Computed values

r2SCAN run on DyCu4Ga8 (I4/mmm) finished: volume = 15.2 Å^3/atom
r2SCAN+rVV10 run on In32P31F (P-43m) finished: volume = 25.4 Å^3/atom
r2SCAN+rVV10 run on tetragonal AgCuCdSnTe4 (I-4, No. 82) finished: volume = 31.4 Å^3/atom
r2SCANh run on monoclinic TmBi3Nb12O36 (Cm, No. 8), non-spin-polarized finished: volume = 12.6 Å^3/atom
HSE06 run on alpha-scandium oxide hydroxide finished: volume = 9.9 Å^3/atom
r2SCAN+rVV10 run on tetragonal Mg2Ag5Cd (P4/mmm, No. 123) finished: volume = 17.6 Å^3/atom
r2SCAN+rVV10 run on rhombohedral scandium sesquitelluride (R-3m, No. 166) finished: volume = 30.0 Å^3/atom; vs experiment: Sc2Te3 (Fddd): volume = 29.41 Å³/atom (298 K, diffraction)
r2SCAN+rVV10 run on tetragonal YHf2In4 (I4/mmm, No. 139) finished: volume = 22.8 Å^3/atom
r2SCAN+rVV10 run on cubic Ti3InB (Pm-3m, No. 221) finished: volume = 16.0 Å^3/atom
r2SCAN run on monoclinic Cs3GaO3 (C2/m, No. 12) finished: volume = 23.4 Å^3/atom
r2SCAN run on gamma′-TaCo3 finished: volume = 11.8 Å^3/atom; vs experiment: volume = 12.36 Å³/atom (diffraction)
r2SCAN+U run on Na3MnO4 (Pmn21) finished: volume = 14.5 Å^3/atom